DFT results

RbVF$_3$ [P6$_3$/mmc], element: V / r2SCAN+U+V / mean U_LR (r2SCAN): 5.64 eV / average metal–ligand intersite Hubbard V from linear response (r2SCAN): 1.49 eV
Cs$_3$NaPb$_4$ [Cmcm] / r2SCAN meta-GGA / volume: 45 Å³ per atom; vs experiment: volume 43.46 Å³/atom (diffraction)
Rb$_3$Co$_4$O$_8$ [P1] / r2SCAN+U / volume: 17 Å³ per atom
Ba$_3$LaSb$_3$ [R3c] / r2SCAN meta-GGA / ΔE$_f$: -1.4 eV atom⁻¹
Na2Li2Si3O8 [I-4] / r2SCAN meta-GGA / high-frequency dielectric constant ε$_∞$ (r2SCAN): 2.45
Ti$_3$Ni$_3$SiP$_2$ [P$\bar{6}$2m] / r2SCAN meta-GGA / rigidity modulus: 112 GPa / Young modulus: 282 GPa
LiEuAs [P6$_3$/mmc] / r2SCAN meta-GGA / rigidity modulus: 39.3 GPa / Young modulus: 91 GPa
Gd$_5$P$_3$Se$_3$ [Pmmm] / DFT (PBE) / volume: 26 Å³ per atom
K2Na2O(O2) [P-6m2] / r2SCAN meta-GGA / total magnetic moment per atom: 0.0 μB per atom
antifluorite potassium sulphide / HSE06 hybrid DFT / calculated energy band gap: 3.3 eV
K$_2$Tl$_2$Ni$_3$Cl$_{10}$ [C2/m] / r2SCAN+U / calculated direct band gap: 3.00 eV
LaFeReO6 [R3] / the learned potential PET-OMATPES, at its own relaxed structure and not DFT's / volume after relaxation with a machine learning potential: 12.51 Å³ per atom / MLIP formation energy (MLIP-relaxed structures): -2.220 eV atom⁻¹ / MLIP energy above competing phases (MLIP-relaxed structures): 32 meV atom⁻¹
Li$_3$PS$_4$ (lithium orthothiophosphate) [I$\bar{4}$2m] / DD-r2SCANH / DD-r²SCANH direct–fundamental gap difference E$_g$,dir − E$_g$: 0.00 eV
inverse Heusler Mn$_2$NiGa [F$\bar{4}$3m] / r2SCAN meta-GGA / volume: 13 Å³ per atom
Fe$_3$Co$_2$Ga [P4mm] / r2SCAN meta-GGA / volume: 12 Å³ per atom
Ra2VWO6 [Fm-3m] / r2SCAN+U / calculated energy band gap: 1.1 eV